First-principles data

* MnRuCl$_6$ (R3): r²SCAN+rVV10 (remark: the magnetic order is undecided) maximum magnetic moment on an individual atom 4.09 μ_B, saturation magnetic polarisation J$_s$ 0.19 T, magnitude of the spin polarization at the Fermi level 100 %, energy of the lowest non-ferromagnetic order relative to the ferromagnetic state 3 meV per magnetic atom
* NaEuGaF$_6$ (P3): r²SCAN+rVV10 (remark: the magnetic order is undecided) maximum magnetic moment on an individual atom 6.77 μ_B, saturation magnetic polarisation J$_s$ 0.75 T, energy of the lowest non-ferromagnetic order relative to the ferromagnetic state 1 meV per magnetic atom
* LiEuAs (P$\bar{6}$m2): r2SCAN maximum magnetic moment on an individual atom 6.84 μ_B, saturation magnetic polarisation J$_s$ 1.21 T, magnitude of the spin polarization at the Fermi level 100 %, energy of the lowest non-ferromagnetic order relative to the ferromagnetic state 12 meV per magnetic atom
* zinc chromite (ZnCr$_2$O$_4$) (Fd$\bar{3}$m): r2SCAN maximum magnetic moment on an individual atom 2.40 μ_B, saturation magnetic polarisation J$_s$ 0.00 T, energy of the lowest non-ferromagnetic order relative to the ferromagnetic state -38 meV per magnetic atom
* LiMn$_5$O$_6$ (C222): r²SCAN+U maximum magnetic moment on an individual atom 3.98 μ_B, saturation magnetic polarisation J$_s$ 0.32 T, energy of the lowest non-ferromagnetic order relative to the ferromagnetic state -107 meV per magnetic atom
* MnNiPtCu (Pmmm): PBE maximum magnetic moment on an individual atom 3.57 μ_B, saturation magnetic polarisation J$_s$ 0.97 T, magnitude of the spin polarization at the Fermi level 55 %, energy of the lowest non-ferromagnetic order relative to the ferromagnetic state 28 meV per magnetic atom
* cobalt fluoride (CoF$_2$) (C2/m): r²SCAN+U maximum magnetic moment on an individual atom 2.65 μ_B, saturation magnetic polarisation J$_s$ 0.00 T, energy of the lowest non-ferromagnetic order relative to the ferromagnetic state -11.8 meV per magnetic atom [measured: CoF2 (rutile, P42/mnm): ordered moment = 2.57 μB (powder, for Co, neutron diffraction)]
* MnTiF5 (P-1): r2SCAN maximum magnetic moment on an individual atom 4.14 μ_B, saturation magnetic polarisation J$_s$ 0.00 T, energy of the lowest non-ferromagnetic order relative to the ferromagnetic state -8 meV per magnetic atom
* Mn$_5$Fe$_2$S$_8$ (C2): r²SCAN+rVV10 maximum magnetic moment on an individual atom 4.09 μ_B, saturation magnetic polarisation J$_s$ 0.19 T, energy of the lowest non-ferromagnetic order relative to the ferromagnetic state -368.4 meV per magnetic atom
* K$_2$Ag$_2$F$_9$ (C2/m): r²SCAN+rVV10 (remark: the magnetic order is undecided) maximum magnetic moment on an individual atom 0.75 μ_B, saturation magnetic polarisation J$_s$ 0.00 T, energy of the lowest non-ferromagnetic order relative to the ferromagnetic state 0.0 meV per magnetic atom
* K$_2$MgCrF$_6$ (P4/mmm): HSE06 maximum magnetic moment on an individual atom 3.15 μ_B, saturation magnetic polarisation J$_s$ 0.00 T, energy of the lowest non-ferromagnetic order relative to the ferromagnetic state -16 meV per magnetic atom
* W$_4$MnB$_5$ (Cmcm): r2SCAN (remark: the magnetic order is undecided) maximum magnetic moment on an individual atom 2.33 μ_B, saturation magnetic polarisation J$_s$ 0.27 T, magnitude of the spin polarization at the Fermi level 6 %, energy of the lowest non-ferromagnetic order relative to the ferromagnetic state 0.0 meV per magnetic atom